DFT results

At the the study of a defect in HSE06 (with r2SCAN's lattice and size correction) level, interstitial O in Ca3MoO6 [R-3] shows a depth of the defect donor level from the conduction band edge (HSE06 hybrid functional) of 2.47 eV, a HSE06 defect acceptor level above the VBM of 2.97 eV and a HSE06-calculated depth ΔE of the deepest defect level from the closer of Ec and Ev of 1.64 eV.

At the r2SCAN level, LaGe [Pnma] shows a formation energy per atom of -0.93 eV per atom.

According to r2SCAN+rVV10, o-MoRuP has an elongation of the Wulff polyhedron of 1.01, a flatness of the equilibrium crystal shape of 1.03, an area fraction of the dominant facet family in the Wulff shape of 45 %, a weighted surface energy of the Wulff shape of 2.587 J m⁻², a formation energy at a particle size of 5 nm of -0.299 eV per atom and a sphericity of the equilibrium crystal shape of 0.94.

At the r2SCAN+rVV10 level, the monoclinic Cu₂GeS₃(010) surface (remark: a learned potential puts a cut that couldn't be used 0.08 J/m² lower) shows a semilocal electron affinity χ = E_vac − EC of 4.52 eV and an E_vac − E_VBM (semilocal DFT) of 5.21 eV.

According to r2SCAN, keithconnite (Pd₂₀Te₇) has a mean atomic volume of 17.2 Å³/atom.

At the optB86b-vdW level, Zr₂SiAsTe₂ [P4̄m2] shows a mean atomic volume of 23.0 Å³/atom.

According to r2SCAN+U, YVW₂O₈ [P2/c] has a ρ of 7.40 g cm⁻³ and an energy relative to competing phases of 64 meV per atom.

At the r2SCAN level, Ti₂Zn₂Al [P4/m] shows a mean atomic volume of 15.3 Å³/atom.

According to r2SCAN, Rb₂TiTeO₆ [Fm3̄m] has a shear modulus of 116 GPa and a Young's modulus E of 281 GPa.

According to r2SCAN+rVV10, ThCuPO [P4/nmm] has a shear modulus of 83 GPa and a Young's modulus E of 211 GPa.

According to r2SCAN+rVV10, the Tl₂BiSbTe₄(001) surface [P2/m] has an E_vac − E_VBM (semilocal DFT) of 3.79 eV and a semilocal electron affinity χ = E_vac − EC of 3.45 eV.

According to HSE06, NaBa₃SbO₆ [R3̄c] has a formation energy per atom of -2.33 eV per atom.

At the r2SCAN level, the Gd₇TmGa₈O₂₄(001) surface [Cm] shows an E_surf of 1.43 J m⁻².

According to HSE06, Nd₃AgSiS₇ [P6₃] has a formation energy per atom of -1.70 eV per atom.

At the r2SCAN+rVV10 level, the (01-12) surface of LiTaWO6 [R3] shows an E_surf of 1.27 J m⁻².

At the LDA level, CaB₂O₄ [Pbcn] (compare: structure) shows a DFT-LDA atomic volume of 10.43 Å³/atom and a LDA-calculated formation enthalpy ΔHf at 0 K of -3.010 eV per atom. Measurements on it find a volume of 10.98 Å³/atom (diffraction) and a formation enthalpy of -2031 kJ/mol (298 K).

According to r2SCAN+rVV10, AgCuMgSiTe4 [I-4] has a magnetic moment of 0.00 μB/atom.

At the r2SCAN level, a V_N⁰ center in Ti₅Al₂CN₂ [R3̄m] shows a change in net spin moment caused by a single vacancy of 0.00 Bohr magnetons.

According to band alignment in G0W0 (on r2SCAN's bands), the Li₂SiF₆(112̄0) surface [P321] has a G0W0 ionization potential of 12.51 eV and a G0W0 electron affinity of the most stable surface of -1.94 eV.

At the r2SCAN level, the ZrTi₄Be₅(101) surface [P4/mmm] shows an E_surf of 2.63 J m⁻².

According to r2SCAN, CuMgVO₄ [Cmcm] has a mean atomic volume of 10.9 Å³/atom.

At the r2SCAN+rVV10, against HSE06's band edges level, a Sᵢ center in alacranite (As₈S₉) shows a depth of the donor charge transition level from the CBM of 2.10 eV, an EA − EV of 2.08 eV and a deepest defect energy level (above the VBM or below the CBM, whichever is closer) of 0.32 eV.

According to r2SCAN, the Hf₄BN₂(0001) surface [R3̄m] (remark: on (0001), with the saddle 2.63 eV below the gas) has a kinetic barrier to dissociative adsorption of CO gas with the r2SCAN meta-GGA of 0.00 eV.

According to r2SCAN, CuPdO2 [Pmmm] has a ρ of 7.19 g cm⁻³, an energy relative to competing phases of 47 meV per atom, an atomization energy per atom of 4.08 eV per atom and a Fermi-level density of states of 0.28 per eV per atom.

According to r2SCAN, Y₃MgAl₂ [P3̄m1] has a formation energy per atom of -0.36 eV per atom.

At the r2SCAN level, the CaCu₃Al₂(213̄0) surface [P6/mmm] shows a work function Φ of 3.43 eV.

At the HSE06 level, AgMg₂InS₄ [Cm] shows a calculated E_gap of 1.72 eV.

At the r2SCAN+U level, Ho₈Cr₇TaO₃₂ [I4̄2m] (remark: 4f moments left out) shows a maximum magnetic moment on an individual atom of 0.81 Bohr magnetons, a saturation magnetic polarisation Js of 0.13 T and a min(E_non-FM) − EFM of 4 meV per magnetic atom.

According to r2SCAN, LiY12Co6 [Im-3] has an elongation of the Wulff polyhedron of 1, a flatness of the equilibrium crystal shape of 1, a weighted surface energy of the Wulff shape of 1.08 J m⁻², a formation energy at a particle size of 5 nm of 0.171 eV per atom and a sphericity of the equilibrium crystal shape of 0.96.

At the vdW-DF-cx level, PdS [R-3m] shows a ρ of 6.75 g cm⁻³, an energy relative to competing phases of 218 meV per atom and a Fermi-level density of states of 0.57 per eV per atom. In experiments on PdS (P42/m), the density is 6.6 g/cm³ (298 K).

According to r2SCAN, Ba₃Si₄P₆ [P2₁/m] has a ρ of 3.73 g cm⁻³, an energy relative to competing phases of -1 meV per atom and an atomization energy per atom of 4.29 eV per atom.

According to r2SCAN, Ba₇Sr₅Mo₄N₁₆ [P2₁] has a shear modulus of 29 GPa and a Young's modulus E of 74 GPa.